Computed values

- tetragonal CsAgO [I4/mmm], initialized in the I-4m2 phase: B3LYP calculated Eg^dir 3.182 eV
- ScNbO4 [P-4m2], at 20 GPa: DFT (PBEsol) calculated Eg^dir 2.266 eV [experiment: ScNbO4 (P2/c): optical gap = 4.8 eV (from a fit with excitons, not a Tauc plot, at room temperature, by diffuse reflectance, on a powder)]
- alpha-quartz germania: HSE06@PBE calculated Eg^dir 5.133 eV [experiment: band gap = 6.6 eV (hexagonal, quartz type)]
- monoclinic SnGe2SiO8 [C2/m], +1.5% biaxial strain parallel to (001): DFT (PBEsol) calculated Eg^dir 1.970 eV